| crystal | symmetry | system | expt. | method | aggregate shear-wave velocity VS [km s⁻¹] | Debye temperature from elastic constants [K] |
|---|---|---|---|---|---|---|
| Li2SeO4 | Cmcm | - | - | GGA-PBEsol | 2.729 | 409.7 |
| zinc-blende CdTe | F-43m | - | transverse speed of sound = 1.7 km/s (zincblende, 300 K), Debye temperature = 158 K | GGA-PBE | 1.561 | 157.5 |
| BC8 silicon | - | - | Debye temperature = 517 K (polycrystal, calorimetric, low-temperature heat capacity); Si (Fd-3m): transverse speed of sound = 5.41 km/s | MACE-MPA-0 (machine-learned potential) | 4.441 | 552.8 |
| LaPbAlNbO6 | P42/mmc | - | - | MACE-MPA-0 (machine-learned potential) | 2.996 | 431.3 |
| CrNbVN3 | P-62c, no. 190 | - | - | PET-OMat-S (machine-learned potential) | 4.427 | 680.4 |
| ordered Ga0.8Al0.2P | R3m, no. 160 | - | - | GGA-PBEsol | 3.689 | 447.9 |
| TiVSi2 | Pmmm, no. 47 | - | - | GGA-PBE | 3.501 | 487.2 |
| rhombohedral barium titanate | - | - | BaTiO3 (P4mm): transverse speed of sound = 3.16 km/s (ceramic, poled, 90° cut to poling axis) | GGA-PBEsol | 3.131 | 445.8 |
| niobium nitride | Fm-3m, no. 225 | - | Debye temperature = 363 K (calorimetric, heat capacity); NbN (hexagonal epsilon-NbN, P63/mmc): transverse speed of sound = 4.91 km/s (ceramic, 300 K, ultrasonic interferometry) | GGA-PBEsol | 4.020 | 612.3 |
| TaNb | Cmmm | on the lattice of TaMo | unstrained Nb0.5Ta0.5 (alloy, Im-3m): Debye temperature = 261 K | GGA-PBEsol | 2.059 | 273.1 |
| rock salt zinc selenide | - | - | ZnSe (F-43m): transverse speed of sound = 2.46 km/s, Debye temperature = 271 K (calorimetric, low-temperature heat capacity) | LDA | 2.745 | 349.6 |
| CoCu | C2/m, no. 12 | ordered C2/m structure | - | PET-OMat-S (machine-learned potential) | 2.754 | 408.9 |
| BaCaH4 | Pmn21 | - | - | GGA-PBEsol | 2.353 | 320.1 |
| Ga2AlP2As | P3m1, no. 156 | - | - | r²SCAN | 3.635 | 434.0 |
| IrAl3 | P-6m2 | - | - | r²SCAN+rVV10 | 2.436 | 330.3 |
| Nb4CN3 | P3m1, no. 156 | P3m1 configuration, 25% heteroatomic pairs | - | PET-OMat-S (machine-learned potential) | 3.872 | 574.4 |
| YSc2In2N5 | Cmmm, no. 65 | - | - | SevenNet-l3i5 (machine-learned potential) | 3.906 | 551.8 |
| Zn4Te2SSe | C2 | C2 order | - | PET-OMat-S (machine-learned potential) | 2.198 | 247.8 |
| AgCuIn2Se4 | Aem2, no. 39 | - | - | PET-OMat-S (machine-learned potential) | 1.705 | 189.6 |
| B3N2P | Cm | - | - | GFN1-xTB (tight binding) | 5.976 | 931.4 |
| Sn2GeC | P-4m2, no. 115 | - | - | vdW-DF2 | 2.260 | 252.6 |
| ordered In0.5Al0.5N | P-4m2, no. 115 | - | - | PBE+D3(BJ) | 3.800 | 537.4 |
| GaB3As4 | Pmm2, no. 25 | - | - | GGA-PBEsol | 4.114 | 539.8 |
| Sn3PbSeS3 | Immm | - | - | GGA-PBEsol | 2.267 | 257.5 |